Formula, Space group, Case, measured, Method, Bulk elastic modulus [GPa]
In2Ga3AlSb6, P3m1, -, -, PBEsol, 48
ZnS, F-43m, on the lattice of ZnSe, "unstrained ZnS (zincblende, F-43m): bulk modulus = 76.9 GPa (experimental value quoted from literature)", PBEsol, 39